(100)-oriented In<sub>2</sub>Ga<sub>3</sub>N<sub>2</sub>As<sub>3</sub> surface (space group No. 44), 5.8 Å film by GGA-PBE → theoretical band gap 0.00 eV
vanadium disilicide (VSi<sub>2</sub>), (0001) film, about 8 Å thick, with W for the outermost V by r²SCAN → theoretical band gap 0.00 eV
(11-20)-oriented wurtzite aluminum phosphide surface (space group No. 186), 3.9 Å film by DFT-LDA → theoretical band gap 2.13 eV; vs experimental value: bulk AlP (zincblende, F-43m): band gap = 2.45 eV (298 K, indirect)
RbBr (space group Pm-3m) by HSE06@PBE → theoretical band gap 5.64 eV; vs experimental value: RbBr (Fm-3m): band gap = 7.2 eV